Ba2MgInGe2 (space group Pmm2)
functional: GGA-PBEsol
volume: 30 Å³ per atom

ilmenite-type calcium tin oxide
functional: r2SCAN+rVV10
volume: 13 Å³ per atom
experiment: volume = 13.29 Å³/atom (diffraction)

Pb4C3Sn (space group P-43m)
functional: GGA-PBE
volume: 24 Å³ per atom

hcp germanium
functional: GGA-PBEsol
volume: 18 Å³ per atom
experiment: Ge (Fd-3m): volume = 22.64 Å³/atom (298 K, diffraction)